According to HSE06+D3(BJ), wurtzite InN (biaxial ε∥ = +3.6%, (0001) plane) (remark: doubtful: the step to a band edge, which was taken from another method's bands, may not hold here) has a theoretical minimum vertical band gap of 0.494 eV. In experiments on unstrained InN (P63mc), the band gap is 0.7 eV (300 K, direct).
According to HSE06@PBE, AlIn₂N₃ [I4̄m2] has a theoretical minimum vertical band gap of 1.499 eV.
At the PBE0 level, Cu₂O [Pn3̄m] shows a theoretical minimum vertical band gap of 2.723 eV. Experiment gives it a band gap of 2.1 eV (direct).
At the HSE06@PBE level, w-AlN (biaxial ε∥ = +4.5%, (0001) plane) shows a theoretical minimum vertical band gap of 4.573 eV. Experimentally, unstrained AlN (2H, P63mc) has a band gap of 6.2 eV (300 K).
According to HSE06@PBE, ZnKP [P6̄m2] (using the KZnAs cell parameters) has a theoretical minimum vertical band gap of 1.494 eV.
At the DFT (LDA) level, wurtzite ZnSe [P63mc] shows a theoretical minimum vertical band gap of 1.288 eV. In the lab, it shows a band gap of 2.8 eV (wurtzite, 0 K, direct).
At the GW (G0W0 from PBE) level, cubic BAs (+2.4% uniaxial deformation along [001]) shows a theoretical minimum vertical band gap of 3.944 eV. In experiments on unstrained BAs (F-43m), the smallest direct gap is 4.12 eV (298 K, ellipsometry).
According to DFT-PBEsol, cubic Rb₃Sb has a theoretical minimum vertical band gap of 0.722 eV. As measured, it has a band gap of 1.0 eV (β).
At the AM05 level, ScY2GaN4 [R-3m] shows a theoretical minimum vertical band gap of 1.333 eV.
According to HSE06@PBE, In2AlPSb2 [I-4m2] has a theoretical minimum vertical band gap of 0.835 eV.
At the PBEsol0 level, cubic GaP (biaxial ε∥ = +0.75%, (001) plane) shows a theoretical minimum vertical band gap of 3.350 eV. In the lab, unstrained GaP (F-43m) shows a smallest direct gap of 2.78 eV (298 K, at zone centre).
According to GW (G0W0 from PBE), zinc blende GaAs [F4̄3m] (under an applied pressure of 8 GPa) has a theoretical minimum vertical band gap of 1.835 eV. In experiments on GaAs (F-43m) at ambient pressure, the band gap is 1.42 eV (300 K, bulk).
At the GW (G0W0 from PBEsol) level, 2H-SnS₂ [P3̄m1] (under an applied pressure of 6 GPa) shows a theoretical minimum vertical band gap of 2.168 eV. Experiment gives SnS2 (P-3m1) at ambient pressure a smallest direct gap of 2.88 eV (optical measurement).
According to HSE06@PBE, zinc-blende BP [F-43m] (+1.5% uniaxial strain along [111]) has a theoretical minimum vertical band gap of 4.054 eV. In experiments on BP (F-43m), the smallest direct gap is 4.25 eV (film, photo- and electroreflectance).
According to HSE06@PBE, GaBP₂ [P4̄m2] (biaxial ε∥ = +3%, (001) plane) has a theoretical minimum vertical band gap of 1.407 eV.
According to PBEsol0, Ge₃Si [P3m1] (biaxial ε∥ = -3%, (0001) plane) has a theoretical minimum vertical band gap of 1.601 eV.